crystal & space group & system & functional & remark & cell volume per atom [Å^3/atom] & measured \\
\hline
CoNiCu$_{3}$ & Fmm2 & ordered I4mm structure & GGA-PBEsol & - & 10.9 & - \\
In$_{2}$AlN$_{2}$P & P3m1 & - & GGA-PBEsol & - & 16.7 & - \\
Ag$_{3}$CoCu$_{6}$Al$_{2}$ & Cm & - & GGA-PBEsol & - & 13.1 & - \\
Cu$_{6}$SnO$_{8}$ & Fm$\bar{3}$m & at p = 1.5 GPa & GGA-PBEsol & - & 12.6 & - \\
UNiSn$_{2}$ & P4/nmm & - & r²SCAN & not the ground state; doubtful & 22.1 & - \\
K$_{3}$CrO$_{8}$ & I$\bar{4}$2m & - & r²SCAN & - & 14.2 & volume 14.14 Å³/atom (173 K, diffraction) \\
Mn$_{3}$FePd$_{4}$ & P2/m & - & GGA-PBEsol & - & 14.0 & - \\
Ba2HfBiO6 & P-1 & -0.8% biaxial strain in the (010) plane & GGA-PBEsol & - & 15.2 & - \\
Nb$_{5}$CrN$_{6}$ & C2/m & - & SevenNet-0 (machine-learned potential) & not the ground state & 10.6 & - \\
ordered Hg$_{0.8}$Zn$_{0.2}$Se$_{0.2}$Te$_{0.8}$ & I$\bar{4}$m2 & - & PET-OMAD-S (machine-learned potential) & - & 32.1 & - \\
MnSe$_{2}$ & Cmmm & - & HSE & - & 21.8 & MnSe2 (Pa-3): volume 22.02 Å³/atom (diffraction) \\
Ga$_{3}$NBi$_{2}$ & P4/mmm & - & r²SCAN & - & 20.7 & - \\
Sn$_{9}$Si$_{2}$C & P3m1 & uniaxial strain ε = -2.4% along [1$\bar{1}$00] & r²SCAN & - & 28.8 & - \\
IrCu$_{5}$ & R32 & - & PET-MAD-S 1.6 (machine-learned potential) & - & 12.1 & - \\
beta-InSe & - & - & PET-MAD-S 1.6+D3(BJ) (machine-learned potential) & - & 29.5 & - \\
Re5In & Cmmm & - & r²SCAN & - & 15.5 & - \\